DFT results

crystal	symmetry	system	functional	calculated band gap [eV]	measured
Hg3ZrTe2Br6	C2/c, No. 15	-	HSE06	2.99	-
P-copper tungsten sulfide	-	-	r2SCAN+rVV10	1.46	Cu2WS4 (I-42m): optical gap 2.1 eV (roughly, at an unstated temperature, by diffuse reflectance, on a powder)
Tl3Ag2BiTe4	C2/m, No. 12	-	HSE06	0.84	-
Cs2PtH6	Fm-3m, No. 225	-	HSE06	4.88	-
RbIrS2	R3m, No. 160	-	HSE06	2.32	-
K2LiVF6	Fm-3m, No. 225	-	r2SCAN+U	1.72	-
Sr2OsH6	Fm-3m, No. 225	-	G0W0 with spin-orbit coupling	3.97	-
PbGe5Te6	P3m1	-	r2SCAN+rVV10	0.48	-
SrSn2As2	P-3m1, No. 164	-	r2SCAN+rVV10	0.00	-
KLaTe2	R-3m, No. 166	-	r2SCAN+rVV10	1.91	-
Sr(SCN)2 (strontium thiocyanate)	C2/c, No. 15	-	DD-r2SCANH with spin-orbit coupling	6.37	-
LiBaInAs2	Cmc21	-	HSE06	0.95	-
NaLuF4 (sodium lutetium fluoride)	I41/amd, No. 141	-	HSE06	9.06	-
Pb2(CN2)S	R-3m	-	HSE06	1.54	-
ScTiTaO6	C2/m	-	HSE06	3.98	-
LiPbF3	R3c	-	an optimally tuned hybrid with spin-orbit coupling	6.80	-
CsH (cesium hydride)	Pm-3m, No. 221	-	DD-RSH-CAM with spin-orbit coupling	4.81	CsH (Fm-3m): band gap 4.4 eV (at zero pressure)
ZrSe2S	P21/m, No. 11	-	HSE06	1.28	-
CsBiPtO3	C2/m, No. 12	-	HSE06	2.63	-
Li2GaAlTe4	I-4, No. 82	-	HSE06	2.51	-
Ba2BiTaO6	R-3	-	DD-RSH-CAM with spin-orbit coupling	3.69	Ba2BiTaO6 (R-3): band gap 3.2 eV (film, 40 nm, optical absorption)
TeO2 (tellurium dioxide)	P3121, No. 152	-	DD-r2SCANH with spin-orbit coupling	4.23	TeO2 (amorphous): optical gap 3.79 eV (UV optical absorption)
Nb2NSe2	R-3m, No. 166	-	r2SCAN+rVV10	0.00	-
Ba3Co(CN)3	R-3c, No. 167	-	HSE06	0.05	-
MgPdAg	P4mm, No. 99	-	r²SCAN	0.00	-
La2NBr3	C2/c, No. 15	-	r²SCAN	3.63	-
KCuZnHfSe4	Ama2, No. 40	-	HSE06	2.69	-
AlNCl4	C2/m	-	HSE06	4.33	-
CsW2S4	P-1, No. 2	nonmagnetic calculation	r2SCAN+rVV10	0.56	-
Ag2PtBr6	P-31m, No. 162	-	DD-r2SCANH with spin-orbit coupling	1.16	-
ordered Sr0.5Ca0.5Al2	F-43m, No. 216	-	r²SCAN	0.00	-
BeP2O4F4	C2/c, No. 15	-	HSE06	8.32	-